Formula	Symmetry	System	experiment	Functional	Remark	Highest phonon wavenumber at q = 0 (without LO–TO splitting) [cm-1]
Rb2SeI4	I4/mmm	on the lattice of K2SeI4	-	optB88-vdW	without LO-TO splitting	141
HfZrLiZn	P4mm	-	-	GGA-PBEsol	without LO-TO splitting	427
SrAgO$_{2}$	C2/m	-	-	r²SCAN+D3(BJ)	without LO-TO splitting	521
MgYCuP2	P3m1	-	-	PET-MAD-S 1.6 (machine-learned potential)	without LO-TO splitting	365
HfWTiN$_{3}$	P$\bar{3}$m1	-	-	PET-OMAD-S (machine-learned potential)	without LO-TO splitting	591
rock-salt HfN	Fm-3m	+3.6% shear strain between [110] and [001]	-	optB88-vdW	without LO-TO splitting	488
coloradoite (HgTe)	-	-	HgTe (zinc blende, F-43m): highest zone-centre phonon 116 cm⁻¹ (film, 1.5 K, resonant Raman scattering)	BEEF-vdW	without LO-TO splitting	91
ordered Sn$_{0.4}$Si$_{0.1}$Ge$_{0.5}$	Imm2	-	-	MACE-MPA-0 (machine-learned potential)	without LO-TO splitting	273
C15 NbCr$_{2}$	Fd$\bar{3}$m	+0.8% [001] uniaxial strain	-	GGA-PBEsol	without LO-TO splitting	414
BaAg$_{2}$Br$_{8}$	I422	+1% [110] uniaxial strain	-	PET-MAD-S 1.6 (machine-learned potential)	doubtful: it relaxed to a cell whose proportions differ from the given one's by over 8%; without LO-TO splitting	247
CaNbOsGa	F$\bar{4}$3m	-	-	HSE	without LO-TO splitting	291
PbZn3SeTe3	Pmm2	on the lattice of PbCd3SeTe3	-	GGA-PBEsol	without LO-TO splitting	145
ordered Mg$_{0.25}$Hg$_{0.75}$S	P3m1	shear strain of +2.25% between the [1$\bar{1}$00] and [0001] directions	-	HSE	without LO-TO splitting	349
ZrIrZnIn	F$\bar{4}$3m	-	-	GGA-PBEsol	without LO-TO splitting	193
CuAlSn$_{2}$O$_{6}$	R3	-	-	SevenNet-0 (machine-learned potential)	without LO-TO splitting	627
BaRuGa3	I4mm, tetragonal	-	-	MACE-MPA-0 (machine-learned potential)	without LO-TO splitting	232
BaAl2SiSe6	P1	+2.4% biaxial strain in the (010) plane	-	HSE	without LO-TO splitting	445
BaPbTe2	R3m	-	-	PET-MAD-S 1.6 (machine-learned potential)	without LO-TO splitting	108
HfGeO$_{4}$	C222$_{1}$	-	-	MACE-MPA-0 (machine-learned potential)	without LO-TO splitting	913
FeGa$_{2}$Se$_{4}$	P$\bar{4}$2m	-	-	LDA	not the ground state; without LO-TO splitting	267
RbBrF$_{6}$	R$\bar{3}$m	-	RbBrF6 (R-3): highest zone-centre phonon 564 cm⁻¹ (powder, Raman spectroscopy at room temperature)	r²SCAN	without LO-TO splitting	563
WCo	Pmma	+1.5% (001) biaxial strain	-	GGA-PBEsol	without LO-TO splitting	267
Nb3Rh	Pm-3n	+1.5% biaxial strain in the (001) plane	-	GGA-PBEsol	without LO-TO splitting	288
Sr2MnO2Cl2	I4/mmm	-	-	GGA-PBEsol	without LO-TO splitting	510
ordered AlP$_{0.5}$Sb$_{0.5}$	R3m	-	-	r²SCAN	without LO-TO splitting	435
Nb2AsP	Pc	+5.4% shear strain between [100] and [010]	-	GGA-PBEsol	without LO-TO splitting	377
LaCo$_{5}$Al$_{2}$	I4/mmm	-	-	PET-OMat-S (machine-learned potential)	without LO-TO splitting	368
Bi$_{3}$AlSe$_{6}$	R3m	-	-	HSE06+D3(BJ)	without LO-TO splitting	316
HfW$_{2}$N	P4/nmm	-	-	r²SCAN	without LO-TO splitting	595
TeS$_{2}$	R$\bar{3}$m	-1% (0001) biaxial strain	-	LDA	without LO-TO splitting	302
BaCu2GeS3Se	P1	-2% biaxial strain in the (100) plane	-	PET-OMat-S (machine-learned potential)	doubtful: the cells may differ in a second way, such as a distortion that only some of them made, so their differences needn't come from the stated change; without LO-TO splitting	361
Na$_{2}$Se$_{5}$	C2/m	same cell size and shape as Na$_{2}$Te$_{5}$	-	SevenNet-l3i5 (machine-learned potential)	without LO-TO splitting	261